We ran PBEsol on CdZnSn₂O₆ in #146 (remark: doubtful) and found that its ε_s is 13.7.
In experiments on ScBO3 (R-3c), the volume is 9.93 Å³/atom (diffraction). We ran PBE on calcite-type scandium orthoborate in #167 and found that its atomic volume is 10.3 Å³/atom.
We ran PBE on PbGeSSe in #25 and found that its crystallographic density D_x is 6.074 g/cm^3, its mean NN distance is 2.742 Å, its lattice constant a is 4.055 Å, its lattice constant b is 5.830 Å, its unit cell dimension c is 4.519 Å and its ⟨d_NN⟩ (Ge site, 6-fold coordination) is 3.028 Å.
We ran rev-vdW-DF2 on SnGeSSe in Pmc21 (+1% uniaxial strain along [001]) and found that its lattice constant a is 3.954 Å, its lattice constant b is 4.314 Å, its unit cell dimension c is 11.30 Å, its crystallographic density D_x is 5.207 g/cm^3, its mean NN distance is 2.533 Å and its minimum first-shell distance around Sn is 2.696 Å.
When Sr₂ZrSnO₆ in #123 is calculated with LDA, the E_form is -3.15 eV atom⁻¹.
When TiWCoAl₅ in #123 is calculated with EAM (force field), the lowest zone-centre optic mode frequency (negative when imaginary) is 87.94 cm⁻¹.
When W4S5Se3 in Pm (+3% biaxial strain in the (001) plane, other dimensions held) is calculated with SCAN, the CBM effective mass is 0.39 m_e.
When Pb₂SbNbO₆ in #25 is calculated with PBE (remark: doubtful: it includes the strain energy of another functional's geometry), the E_form is -1.46 eV atom⁻¹.